Zn10Si9As12P4Te4 (I-4, #82) by r²SCANh → computed E_gap 1.58 eV
Tl3LaS3 (P21/m, #11) by a fit to the RPA's screening (on r²SCAN's bands) → inverse screening length 1.17 Å⁻¹
Ca3SiO4I2 (P-1, #2) by r²SCAN+rVV10 → total magnetic moment per atom 0.00 μB/atom
WMoB4 (Pmmn, #59), (101) surface by r2SCAN → work function 4.37 eV
K2Ba2TeO6 (C2/c, #15) by r²SCAN0 → high-frequency relative permittivity 3.03, minimum optical phonon frequency at q = 0 67 1/cm, highest zone-centre vibrational frequency including the LO shift 681 1/cm
MoTc2Si (P42/mmc, #131) by r2SCAN → G 102 GPa, Young modulus 274 GPa
LaAuO2 (R-3m, #166), wavelength: 193 by HSE06 with independent particles → optical absorption coefficient at 193 nm (HSE06 bands) 39.54 per μm, electronic dielectric constant ε_∞ (HSE06, IPA) 4.37, Abbe value based on the HSE06 electronic structure 17.9
Ga4Si3O12 (I-42d, #122) by HSE06 → computed E_gap 5.81 eV
Zr3B2N2 (P-6m2), (10-13) surface by r2SCAN → γ_surf 2.45 J/m2
stibnite Sb2S3 (Pnma) by a photodiode's simulation (drift-diffusion, with HSE06's gap and AMSET on r²SCAN's bands) → photodiode cut-off frequency 1.38 GHz, bandwidth-efficiency product 1.38 GHz, saturation photocurrent per unit area 468.6 A/cm², quantum efficiency under 355 nm illumination 100 %
La8TcNi (I-4m2, #119) by r2SCAN → E_form -0.11 eV/atom
rutile TaO2 (P42/mnm) by r2SCAN → E_form -2.81 eV/atom
InAl2Sb3 (Cc, #9) by r²SCAN+rVV10 → lattice contribution to the thermal conductivity at room temperature, maximized over direction (Boltzmann equation, r2SCAN functional) 17.08 W/m-K
Tl3In3Se2S4 (C2/m, #12) by r²SCAN, harmonic → lowest optical phonon frequency ω_opt(Γ) in r2SCAN (< 0 if imaginary) 23 1/cm, ω_max(Γ) (r2SCAN, no LO-TO splitting) 268 1/cm, lowest phonon frequency at cell-doubling wave vectors from r2SCAN (negative values denote imaginary modes) 21 1/cm, r2SCAN imaginary soft-mode frequency (most negative value, 0 if none) 0 1/cm, max. phonon freq. (r2SCAN) 269 1/cm, r²SCAN mean phonon frequency 126 1/cm
KCuS2 (Cmcm) by r2SCAN → total magnetic moment per atom 0.00 μB/atom
TaSiTe (P4/nmm) by r²SCAN+D4 → E_form -0.44 eV/atom
rock-salt scandium bismuthide (Fm-3m, #225) by r2SCAN → lowest principal value of ρ_e-ph at room temperature from the r2SCAN functional 19.58 micro-ohm cm, ρ_max/ρ_min over crystal directions in r2SCAN 1.00, phonon contribution to the electrical resistivity at 77 K (Ziman formula) 2.97 micro-ohm cm, phonon-limited (1/ρ)(dρ/dT) at room temperature from r2SCAN 0.364 % per K, Drude relaxation time at room temperature (r2SCAN) 40.7 fs, intraband plasma energy at the r2SCAN level 2.48 eV
In4Sb3P (Pmm2, #25) by r²SCAN+rVV10 → bulk modulus 50 GPa
Zr3Ni3Sb4 (I-43d, #220) by r2SCAN (remark: without LO-TO splitting) → ω_max(Γ) 273 1/cm
BePdSe2 (P42/mmc, #131) by HSE06 → computed E_g (direct) 1.80 eV, computed band-gap energy (incl. SOC) 1.12 eV
Ta3O6N (Cm, #8) by HSE06 → E_form -2.66 eV/atom
CaSn2(OH)6 (R-3, #148) by r2SCAN → bulk modulus 17 GPa
Y2O2S (Immm) by HSE06 → computed E_g (direct) 4.51 eV, ρ 4.18 g/cm^3, energy above the lowest-energy combination of other phases 64 meV atom⁻¹ [observed: Y2O2S (P-3m1): density = 4.86 g/cm³]
zirconium silicon telluride (ZrSiTe) (P4/nmm, #129), spin-orbit: if heavy by the Boltzmann equation for a metal (on r²SCAN's electron-phonon coupling, with PBEsol's spin-orbit correction) → phonon contribution to the electrical resistivity at room temperature at the r2SCAN level, with any spin-orbit coupling (SOC) correction included 25.66 micro-ohm cm, phonon-limited resistivity along the most conductive direction at room temperature 17.80 micro-ohm cm, ratio of the resistivity along the least conductive direction to that along the most conductive 12.45, conduction-electron mean free path at room temperature calculated with r2SCAN plus any correction for spin-orbit interaction 13.8 nm, Drude relaxation time at room temperature (r2SCAN, with any spin-orbit correction) 22.1 fs, r2SCAN square-wire resistivity ρ (w = 8 nm, T = 300 K, any SOC correction included) 43.2 micro-ohm cm
Tl2Ni2(SO4)3 langbeinite, temperature: 300 by r²SCAN+U (remark: without scattering by spins) → maximum directional κ_L at room temperature from the r2SCAN+U phonon Boltzmann transport equation 0.83 W/m-K, r2SCAN+U BTE mean phonon thermal conductivity at room temperature neglecting phonon-isotope scattering 0.84 W/m-K, κ_L along a at room temperature (BTE, r2SCAN+U) 0.83 W/m-K, lattice contribution to the thermal conductivity along b at room temperature (Peierls–Boltzmann equation, r2SCAN with a Hubbard U correction) 0.83 W/m-K, c-axis lattice thermal conductivity at room temperature from the Boltzmann transport equation with r2SCAN+U 0.83 W/m-K
Ni14O15 (C2/m, #12) by r2SCAN → average volume per atom 9.2 Å3/atom
BiSbTe4 (P3m1, #156) by r2SCAN → ρ 6.55 g/cm^3, energy above the lowest-energy combination of other phases 18 meV atom⁻¹, atomisation energy per atom 2.46 eV/atom
tantalum phosphide (TaP) (P-6m2, #187) by r2SCAN → bulk modulus 211 GPa [observed: TaP (I41md): bulk modulus = 225 GPa (synchrotron XRD in a diamond anvil cell)]
Cu3PSe2S2 (Pmn21, #31) by r²SCAN+rVV10 → average volume per atom 18.4 Å3/atom
Li2In4Se4S (P-3m1) by r²SCAN+rVV10 → average volume per atom 25.9 Å3/atom
YW2O6 (Pmc21, #26) by r2SCAN → minimum plasma energy over polarizations 0.41 eV, intermediate principal plasma energy normalized to the largest 0.58, solar absorptance of a flat surface 40 %, visible light transmittance of a film 10 nm thick 71 %, −ε′/ε″ (633 nm) 1.59, reflectance at 633 nm 75 %
yttrium hexaboride (YB6) (Pm-3m, #221) by r2SCAN → average volume per atom 9.8 Å3/atom